DFT results

At the DFT-r2SCAN level, Zn5CdS6 (P3m1) (at a pressure of 1.5 GPa) shows a conduction-band effective mass of 0.20 m₀.
According to DFT-PBE, 2H-CuAlO2 (at a pressure of 3 GPa) has an atomic volume of 10.2 Å^3/atom. Experimentally, CuAlO2 (P63/mmc) at ambient pressure has a volume of 9.99 Å³/atom (diffraction).